Q: What does r2SCAN+rVV10 give for WCo4Al5 [P4/mmm, tetragonal]?
A: The cell volume per atom is 12 Å3/atom.

Task: estimate the r2SCAN result for Pb3Ti2O5F4 [I4/mmm] (at 8 GPa).
Answer: cell volume per atom 12 Å3/atom

Task: estimate the r2SCAN result for Ti4CO2N [P4/mmm, tetragonal].
Answer: cell volume per atom 10 Å3/atom

Q: What does PBEsol+D3(BJ) give for Sr5La [P4/mmm]?
A: The cell volume per atom is 45 Å3/atom.

As measured, C4H6N4O4 (R-3) at ambient pressure has a volume of 9.41 Å³/atom (293 K, diffraction).
Task: estimate the rVV10 result for C4H6N4O4 [R-3, rhombohedral] (2 GPa).
Answer: cell volume per atom 8 Å3/atom

Task: estimate the PBEsol result for Mg4La4Li3CdIn4 [P-43m].
Answer: cell volume per atom 25 Å3/atom

Q: What does SOGGA give for Ba5Cd [C2/m, monoclinic]?
A: The cell volume per atom is 50 Å3/atom.

Q: What does PBEsol give for HgPtF6 [R-3, rhombohedral]?
A: The cell volume per atom is 14 Å3/atom.

Q: What does r2SCAN give for Ga4SbN3 [P63mc, hexagonal]?
A: The cell volume per atom is 15 Å3/atom.

Task: estimate the r2SCAN result for Ti2Co4CuRh [P4/mmm] (at 2.5 GPa) (remark: doubtful).
Answer: cell volume per atom 12 Å3/atom

Q: What does r2SCAN give for ScZrN [P-6m2]?
A: The cell volume per atom is 16 Å3/atom.

Task: estimate the r2SCAN result for ScIrNiGa [P63mc, hexagonal].
Answer: cell volume per atom 16 Å3/atom

Task: estimate the PBEsol result for In6GaP7 [R3, rhombohedral].
Answer: cell volume per atom 25 Å3/atom

Experimentally, unstrained Ti2Cu3 (I4/mmm) has a volume of 13.77 Å³/atom (diffraction).
Q: What does PBEsol give for Ti2Cu3 [I4/mmm, tetragonal] (under biaxial strain of -0.5% in the (001) plane)?
A: The cell volume per atom is 13 Å3/atom.

Task: estimate the r2SCAN result for Mg2Sc6O [Fm-3m, cubic] (under biaxial strain of -2.4% in the (001) plane).
Answer: cell volume per atom 20 Å3/atom

Task: estimate the HSE12s+SOC result for Ti3Pd5 [P4/mmm, tetragonal] (20 GPa).
Answer: cell volume per atom 14 Å3/atom

As measured, C (Fd-3m) has a volume of 5.67 Å³/atom (313 K, diffraction).
Q: What does r2SCAN give for M-carbon (C) [C2/m]?
A: The cell volume per atom is 6 Å3/atom.

Q: What does PBEsol give for Ag4La3SbO4S4 [I4mm]?
A: The cell volume per atom is 18 Å3/atom.

Q: What does r2SCAN give for PbZn3Te4 [R3m, rhombohedral]?
A: The cell volume per atom is 32 Å3/atom.

Task: estimate the PBEsol result for Nb2MnSe4 [C2/m, monoclinic] (AFM stacking of FM (001) layers).
Answer: cell volume per atom 19 Å3/atom

Q: What does PBEsol give for TiCo8 [I4/mmm, tetragonal] (-0.8% uniaxial strain parallel to [001])?
A: The cell volume per atom is 11 Å3/atom.

Task: estimate the LDA result for Fe4InGaN2 [P-6m2, hexagonal] (remark: doubtful).
Answer: cell volume per atom 11 Å3/atom

Experimentally, unstrained As4S3 (Pnma) has a volume of 26.28 Å³/atom (diffraction).
Task: estimate the HSE06+D3 result for dimorphite (As4S3) (under biaxial strain of -0.5% in the (001) plane).
Answer: cell volume per atom 29 Å3/atom

Experiment gives Cr5B3 (I4/mcm) at ambient pressure a volume of 9.91 Å³/atom (diffraction).
Q: What does r2SCAN give for Cr5B3 [I4/mcm, tetragonal] (6 GPa)?
A: The cell volume per atom is 9 Å3/atom.

Task: estimate the PBEsol result for Y2CuZn4Ga3 [P-4m2, tetragonal].
Answer: cell volume per atom 17 Å3/atom

As measured, C9H3BCl4F2N2 (P-1) at ambient pressure has a volume of 13.74 Å³/atom (90 K, diffraction).
Q: What does rVV10 give for C9H3BCl4F2N2 [P-1] (at 1.5 GPa)?
A: The cell volume per atom is 12 Å3/atom.

Task: estimate the SevenNet-l3i5 (machine-learned potential) result for Pb5SnS5Te [P3m1, trigonal].
Answer: cell volume per atom 29 Å3/atom

Task: estimate the PBEsol result for NbPdSi [Pnma, orthorhombic].
Answer: cell volume per atom 15 Å3/atom

Q: What does PBEsol give for La2Ag2Cu [C2/m, monoclinic]?
A: The cell volume per atom is 24 Å3/atom.

Task: estimate the r2SCAN result for InScZnO4 [R3m, rhombohedral] (under biaxial strain of +1% in the (0001) plane).
Answer: cell volume per atom 13 Å3/atom

Q: What does HSE06 give for HfNi2Ru4Zn [Amm2, orthorhombic] (under biaxial strain of -2.25% in the (001) plane)?
A: The cell volume per atom is 13 Å3/atom.

Q: What does PBEsol give for LaMo2SiGeC [P4mm, tetragonal]?
A: The cell volume per atom is 16 Å3/atom.